## tetragonal AgInS2
HSE06 results
calculated minimum direct band gap: 1.53 eV
expt.: band gap = 1.9 eV (chalcopyrite)

## ZnCo2O4 (Fd-3m)
r²SCAN results
calculated minimum direct band gap: 1.66 eV
expt.: ZnCo2O4 (Fd-3m): band gap = 1.3 eV (film, x-ray photoemission and absorption with optical spectroscopy)

## Tl2Cu2SnS4 (Ibam), on the r2SCAN structure
B3LYP results
calculated minimum direct band gap: 1.92 eV

## Cs3Sb2Br9 (P-3m1), on the r2SCAN+rVV10 structure
G0W0@HSE06 results
calculated minimum direct band gap: 3.36 eV
expt.: band gap = 2.36 eV (trigonal)

## B2 CsBr, on the r2SCAN+rVV10 structure
G0W0@r2SCAN, plus r2SCAN's shift by spin-orbit coupling results
calculated minimum direct band gap: 7.21 eV
expt.: band gap = 7.3 eV

## Li2In2GeS6 (Cc), on the r2SCAN structure
QSGW results
calculated minimum direct band gap: 4.31 eV
expt.: band gap = 3.45 eV (powder)

## TlHgCl3 (Pnma), on the r2SCAN+rVV10 structure
an optimally tuned hybrid with spin-orbit coupling results
calculated minimum direct band gap: 4.38 eV
expt.: band gap = 2.74 eV (single crystal, 292 K, optical absorption edge)

## RbAuCl4 (C2/c), on the r2SCAN+rVV10 structure
PBEsol-1/2 results
calculated minimum direct band gap: 2.06 eV

## chalcopyrite CdSiAs2, on the r2SCAN structure
r2SCAN0 results
calculated minimum direct band gap: 2.29 eV
expt.: band gap = 1.55 eV (chalcopyrite)

## LiNiPO4 (Pnma)
r2SCAN+rVV10 results
calculated minimum direct band gap: 3.04 eV
expt.: optical gap = 5.1 eV (powder, main absorption edge in diffuse reflectance)

## TbScO3 (Pnma), on the r2SCAN structure
LC-ωPBE results
remark: 4f levels left out
calculated minimum direct band gap: 11.94 eV
expt.: TbScO3 (Pnma): band gap = 5.61 eV (film, ellipsometry)

## Pr2Te4O11 (C2/c), on the r2SCAN structure
G0W0@PBE results
remark: 4f levels left out
calculated minimum direct band gap: 5.30 eV

## RbBa2P5O15 (Pc), on the r2SCAN structure
DD-r2SCANH with spin-orbit coupling results
calculated minimum direct band gap: 9.62 eV

## hexagonal YMnO3 (P63cm)
r2SCAN0 results
calculated minimum direct band gap: 3.75 eV
expt.: optical gap = 1.28 eV (hexagonal, single crystal, 298 K, absorption edge)

## CdI2-type VCl2 (P-3m1)
r²SCAN results
calculated minimum direct band gap: 2.53 eV

## Cs2Hg3S4 (Ibam)
B3LYP results
calculated minimum direct band gap: 3.01 eV
expt.: band gap = 2.81 eV (direct)

## 2H-MoSe2 (P63/mmc)
r²SCAN results
calculated minimum direct band gap: 1.47 eV
expt.: smallest direct gap = 1.54 eV (spectroscopic ellipsometry)

## Na2SrGeS4 (R3c)
revPBE results
calculated minimum direct band gap: 2.60 eV
expt.: band gap = 3.8 eV (powder, optical absorption edge)

## BaSrTi2O6 (Fm-3m)
r2SCANh results
calculated minimum direct band gap: 3.05 eV
expt.: BaSrTi2O6 (alloy, Pm-3m): smallest direct gap = 3.96 eV (film, optical transmittance)

## TiS3 (P21/m)
r2SCAN+rVV10 results
calculated minimum direct band gap: 0.51 eV
expt.: band gap = 1.3 eV

## NaBO2 (R-3c)
rVV10 results
calculated minimum direct band gap: 4.01 eV

## scheelite CaWO4, on the r2SCAN structure
QSGW with the vertex results
calculated minimum direct band gap: 7.42 eV

## inverse spinel CoGa2O4 (Imma)
PBE0 results
calculated minimum direct band gap: 3.36 eV

## Heusler Ru2TiSn
r2SCANh results
calculated minimum direct band gap: 0.68 eV

## β-AgI (P63mc), on the r2SCAN+rVV10 structure
CAM-B3LYP results
calculated minimum direct band gap: 5.13 eV
expt.: band gap = 2.8 eV

## KInSe2 (C2/c), on the r2SCAN+rVV10 structure
G0W0@PBE results
calculated minimum direct band gap: 2.87 eV
expt.: KInSe2 (C2/c): optical gap = 2.71 eV (at an unstated temperature, from a Tauc plot of absorption, on a film)

## Ca2InNbO6 (P21/c)
HSE06+D3 results
calculated minimum direct band gap: 5.47 eV

## RbPb2Br5 (I4/mcm)
HSE06, corrected for spin-orbit coupling results
calculated minimum direct band gap: 3.52 eV
expt.: optical gap = 3.47 eV (polarized optical absorption edge)

## marcasite-type FeSe2 (Pnnm)
AM05 results
calculated minimum direct band gap: 0.87 eV

## cubic SiP2O7 (Pa-3)
BEEF-vdW results
calculated minimum direct band gap: 5.65 eV

## TlAsS2 (P21/c)
B3LYP results
remark: it relaxed far from the starting structure
calculated minimum direct band gap: 2.99 eV
expt.: band gap = 1.8 eV (lorandite)

## rock-salt RbF, on the r2SCAN structure
r2SCAN0 results
calculated minimum direct band gap: 8.93 eV
expt.: band gap = 10.3 eV